B1 In1 N1 Sb1 (P3m1, trigonal) by rev-vdW-DF2 → V/N 17.9 Å3/atom
Ge5Si2C3 (R3m) by PBE → V/N 15.5 Å3/atom
As2 In3 Sb1 (P3m1, trigonal) by PBEsol → V/N 30.3 Å3/atom
Ge1 O4 Si1 (P21, monoclinic) by PBEsol → V/N 14.8 Å3/atom
Na3In (Fm-3m) by PET-OMat-S (machine-learned potential) → V/N 30.2 Å3/atom
Sr5P3O12 (P-1) by PBEsol (remark: doubtful) → V/N 11.9 Å3/atom
Al4 Cu1 Pt1 (Cmme, orthorhombic) by PET-MAD-S 1.6 (machine-learned potential) → V/N 15.5 Å3/atom
alpha-quartz SiO2 by PBEsol → V/N 12.8 Å3/atom; vs measured: volume 12.56 Å³/atom (diffraction)
Cu1 La1 O1 S1 (P-6m2, hexagonal) by PBE → V/N 20.5 Å3/atom; vs measured: Cu1 La1 O1 S1 (P4/nmm): volume 17.00 Å³/atom (diffraction)
Ge1 Mn3 (Pm-3m, cubic) by PET-OMat-S (machine-learned potential) → V/N 12.2 Å3/atom
Co1 Ge1 Pt1 Si1 (Pmc21, orthorhombic) by PBEsol → V/N 13.8 Å3/atom
Al1 As1 Ga1 Sb1 (Cm, monoclinic) by PET-OMat-S (machine-learned potential) → V/N 26.8 Å3/atom